Computed values

- Sr2HfS4 (Pbam): r²SCAN+rVV10 volume 25 Å³/atom
- MnZnGe (F-43m): DFT-r2SCAN formation energy 0.1 eV/atom
- Fe2Co5 (C2/m), (112) surface: DFT-r2SCAN surface energy 2.6 J/m2
- La3CuSiS7 (P63), (30-31) surface: DFT-r2SCAN (remark: perhaps lowered by a distortion) surface energy 0.8 J/m2
- IrB (P-6m2): DFT-r2SCAN volume 11 Å³/atom
- HfCuGeAs (P4/nmm), (102) surface: DFT-r2SCAN work function 4.2 eV
- Hf5Co (Cmcm): DFT-r2SCAN shear modulus 50 GPa, Young's modulus 132 GPa
- Er3Fe2Si3 (Cmcm): DFT-PBEsol (remark: 4f moments left out) magnetic moment 0.0 μB/atom
- Ba2MnO3 (C2/c): DFT-HSE06 largest atomic moment 3.87 μB, magnetisation 0.00 T, lead of parallel spins over the best other order -88 meV per magnetic atom
- Mo2Ni3Ge (R-3m): DFT-r2SCAN largest atomic moment 0.38 μB, magnetisation 0.19 T, size of the spin polarisation at Fermi level 7 %, lead of parallel spins over the best other order 5.1 meV per magnetic atom
- ordered In0.5Ga0.5As0.5P0.5 (R3m): DFT-r2SCAN bulk modulus 68 GPa
- Zr3GeO8 (I-42m): DFT-r2SCAN density 5.97 g/cm³, energy above competing phases 2 meV/atom, cohesive energy 6.91 eV/atom
- BeGeP2 (I-42d): DFT-HSE06 calculated least direct gap 1.90 eV
- Cs2Mn3S4 (Ibam): DFT-r2SCAN calculated band gap 2.3 eV
- filled skutterudite LaRu4Sb12: DFT-r2SCAN magnetic moment 0.0 μB/atom
- HoTiSi (P4/nmm): DFT-r2SCAN density 6.57 g/cm³, energy above competing phases -36 meV/atom, states at Fermi level 0.41 per eV per atom
- CaLaPt (P4/mmm): DFT-r2SCAN calculated band gap 0.0 eV
- PdGa2 (Fm-3m): the RPA on a second structure type (on r²SCAN's orbitals) relative energy of the rutile form by the RPA 195 meV per atom, absolute RPA energy difference from the rutile form 195 meV per atom
- FeCo3B4 (Pm): DFT-r2SCAN (remark: the magnetic order is undecided) magnetic moment 0.1 μB/atom
- Rb2Sb4S7 (P-1): r²SCAN+rVV10 volume 30 Å³/atom [measured: Rb2Sb4S7 (P21/c): volume = 28.39 Å³/atom (diffraction)]
- Fe3SnSi2 (P6/mmm): DFT-r2SCAN volume 15 Å³/atom
- Cd3BeS4 (I-42m): r²SCAN+rVV10 magnetic moment 0.0 μB/atom
- ordered Mg0.5Cd0.5Te0.25Se0.75 (C2): DFT-HSE06 calculated band gap 2.3 eV
- LiVSi2O6 (C2/c): r²SCAN+U+rVV10 volume 10 Å³/atom [measured: volume = 10.33 Å³/atom (diffraction)]